DFT results

Experimentally, CsPbI3 (Pnma) has a volume of 44.51 Å³/atom (295 K, diffraction).
Task: estimate the PBE result for gamma-CsPbI3 in Pnma.
Answer: V/N 50.3 A^3/atom

In experiments on FeOCl (Pmmn), the volume is 16.47 Å³/atom (diffraction).
Task: estimate the r²SCAN+D3 result for ferric oxychloride in Pmmn.
Answer: V/N 16.3 A^3/atom